## InAlS3 [R32]
MACE-MPA-0+D3(BJ) (machine-learned potential) results
bulk modulus: 93 GPa

## CoPd2NiGe4 [Pm]
MACE-MPA-0 (machine-learned potential) results
bulk modulus: 125 GPa

## GaAlP2 [Pmn21]
PBEsol results
bulk modulus: 86 GPa

## Al3AsSb2 [P3m1]
PET-OMat-S (machine-learned potential) results
bulk modulus: 53 GPa

## thallium lead triiodide [Pm-3m], on the lattice of CsPbI3
revPBE results
bulk modulus: 11 GPa

## FePt2Ni9 [Cmmm]
SevenNet-0 (machine-learned potential) results
bulk modulus: 210 GPa

## Sc2CS [P3m1]
PET-OMat-S (machine-learned potential) results
bulk modulus: 80 GPa

## SnGeSi14 [P-42m]
PET-OMAD-S (machine-learned potential) results
bulk modulus: 82 GPa

## SnSi9 [I-4]
PBE results
bulk modulus: 81 GPa

## HfTi3Ge4Si4 [C2]
PET-OMat-S (machine-learned potential) results
bulk modulus: 121 GPa

## In2GaSb3 [Imm2]
PET-MAD-S 1.6 (machine-learned potential) results
bulk modulus: 44 GPa

## NaTi2CSb [P4/mmm]
MACE-MPA-0 (machine-learned potential) results
bulk modulus: 85 GPa

## HfSi3C2Ge2 [Cm]
PET-MAD-S 1.6 (machine-learned potential) results
bulk modulus: 125 GPa

## gamma-vanadium dihydride [Fm-3m]
WC results
bulk modulus: 195 GPa

## Zn2SeTe [R3m]
Stillinger-Weber (force field) results
bulk modulus: 78 GPa

## Cu2InAlO4 [P-3m1]
SevenNet-l3i5+D3(BJ) (machine-learned potential) results
bulk modulus: 151 GPa

## Co3NiFe4 [Im-3m]
MACE-MPA-0 (machine-learned potential) results
bulk modulus: 199 GPa

## Li4AgCl5 [Immm]
PET-OMat-S (machine-learned potential) results
bulk modulus: 33 GPa

## Al3P2As [P3m1]
r²SCAN+D3(BJ)-ATM results
bulk modulus: 87 GPa

## NbW3S8 [P-6m2]
GFN1-xTB (tight binding) results
bulk modulus: 60 GPa

## LaYNb2O8 [C2]
MACE-MPA-0 (machine-learned potential) results
bulk modulus: 120 GPa

## inverse perovskite Sc3AlN, on the lattice of Sc3InN
LDA results
bulk modulus: 111 GPa

## Ni [Fm-3m]
revPBE results
bulk modulus: 188 GPa
measured: bulk modulus = 176 GPa (fcc, polycrystal)

## TiMo3 [Cmmm]
PBE results
bulk modulus: 213 GPa

## OsRu3B8 [Amm2]
SevenNet-l3i5 (machine-learned potential) results
bulk modulus: 258 GPa

## Ti2ZrS6 [P-3m1]
MACE-MPA-0+D3(BJ) (machine-learned potential) results
bulk modulus: 43 GPa

## K3TaNb2O9 [Cm]
MACE-MPA-0 (machine-learned potential) results
bulk modulus: 103 GPa

## Ga3P2Sb [Imm2]
PBE results
bulk modulus: 63 GPa

## ScAl3O6 [R3]
MACE-MPA-0 (machine-learned potential) results
bulk modulus: 204 GPa

## rock-salt ScN [Fm-3m]
PBE results
bulk modulus: 203 GPa
measured: bulk modulus = 221 GPa (powder, synchrotron XRD in a diamond anvil cell to 53.9 GPa)

## Bi3Sb5 [R3m]
PBEsol results
bulk modulus: 43 GPa

## NaLiBi2O6 [R3]
MACE-MPA-0 (machine-learned potential) results
bulk modulus: 45 GPa